Computed values

HSE06 predicts that ZnHg₂Mg₂Te₅ [I-4m2] has a calculated minimum direct energy gap of 1.294 eV. HSE06 gives InBr [Fm-3m] a calculated minimum direct energy gap of 1.933 eV. As measured, InBr (Cmcm) has a smallest direct gap of 2.33 eV (2 K, polarised reflection). r²SCAN+D3(BJ) gives C₁₁H₁₇NS₃ [P1] a calculated minimum direct energy gap of 3.306 eV. PBEsol predicts that SiO₂ [P6₃22] (uniaxially strained by -2.4% along [0001]) has a calculated minimum direct energy gap of 5.509 eV. Experimentally, unstrained SiO2 (P42/mnm) has an optical gap of 8.75 eV (single crystal, 290 K, optical absorption threshold). HSE06 gives YTeS [Cm] a calculated minimum direct energy gap of 1.876 eV. PBEsol+SOC predicts that PbKF₃ [Pm-3m] has a calculated minimum direct energy gap of 1.792 eV. DD-r²SCANH predicts that WSBr4 [P-1] (at 0.5 GPa) has a calculated minimum direct energy gap of 2.777 eV. HSE06 predicts that 8H-ZnS (relaxed from P63mc) has a calculated minimum direct energy gap of 3.311 eV. When it is measured, the band gap is 3.83 eV (8H). LDA predicts that SnHf₂Se₆ [C2/m] (+1.8% [010]/[100] shear strain) has a calculated minimum direct energy gap of 0.627 eV. HSE06 gives Al₂Ga₂B₃As₇ [R3m] (at p = 10 GPa) a calculated minimum direct energy gap of 1.077 eV. revPBE0 gives α-Zn3P2 [P42/nmc] (-3% biaxial strain in the (001) plane, other dimensions held) a calculated minimum direct energy gap of 1.769 eV. In experiments on unstrained Zn3P2 (tetragonal, P42/nmc), the band gap is 1.5 eV (direct). HSE06 gives AlScY₂N₄ [Pmmm] a calculated minimum direct energy gap of 1.468 eV. r²SCAN+D3(BJ) predicts that C₇H₄NiO₂S₇ [C2/c] (at p = 1 GPa) has a calculated minimum direct energy gap of 0.635 eV. HSE06 predicts that K2CuAuI6 [I4/mmm] has a calculated minimum direct energy gap of 1.398 eV. HSE06 gives Ca₂Si₃O₈ [C2/m] (biaxially strained by +0.5% in the (001) plane) a calculated minimum direct energy gap of 6.607 eV, a median photon energy hν for optical transitions of 14.84 eV, a ΔE vs. the undeformed cell of 0.317 meV atom⁻¹ and a direction-averaged in-plane stress σip (positive for tension) of 1.208 GPa. PBEsol predicts that SrB₂O₃F₂ [P31m] has a calculated minimum direct energy gap of 7.228 eV. HSE06+D3 gives CO2 [P42/mnm] a calculated minimum direct energy gap of 8.741 eV, a hole effective mass (harmonic mean over directions) of 3.437 mₑ and a median photon energy hν for optical transitions of 11.38 eV. HSE06 gives Cs2CuIrCl6 [Fm-3m] a calculated minimum direct energy gap of 2.050 eV and a hole effective mass (harmonic mean over directions) of 2.428 mₑ. revTPSS gives VYSe₄ [I4₁/a] a calculated minimum direct energy gap of 0.311 eV. LDA predicts that Pb₃Mg₂Se₃S₂ [Imm2] (under uniaxial strain of +1.5% in the [100] direction, other dimensions fixed) has a calculated minimum direct energy gap of 0.940 eV. HSE06 predicts that Hf₃Si₃N₈ [C2] has a calculated minimum direct energy gap of 2.964 eV. PBE0 gives PoBiBr [P3m1] (uniaxially strained by +1% along [11-20]) a calculated minimum direct energy gap of 1.698 eV and a median photon energy hν for optical transitions of 4.158 eV. r²SCANh gives Zn₄CdMgSe₆ [P3m1] (uniaxially strained by -0.75% along [1-100]) a calculated minimum direct energy gap of 2.035 eV. r²SCAN predicts that BiBa₅AsO₂ [Cm] has a calculated minimum direct energy gap of 1.405 eV.